According to HISS, the (010) surface of CaScNi2Al4 (Amm2) (8.0 Å film) has a computed bandgap of 0.00 eV.
According to MACE-MPA-0 (machine-learned potential), a neutral vacant Se site (Va_Se) (next to 1 Cd and 5 Sn) in Cd1 Se5 Sn4 (I4) (30-atom supercell, referenced to the pure elements) has an energy of formation of 1.56 eV.
As measured, Co1 Sn2 (I4/mcm) has a = 6.361, c = 5.452 Å (C16 (CuAl2 type), X-ray diffraction). At the r2SCAN level, Co1 Sn2 (I4/mcm) shows a cell length a of 6.305 Å and a cell parameter along the c axis of 5.438 Å.
Experiment gives ScVO4 (I41/amd) an optical gap of 3.49 eV (77 K, lowest band of the luminescence excitation spectrum). According to r2SCANh, zircon-type ScVO4 (I41/amd) has a computed bandgap of 3.94 eV.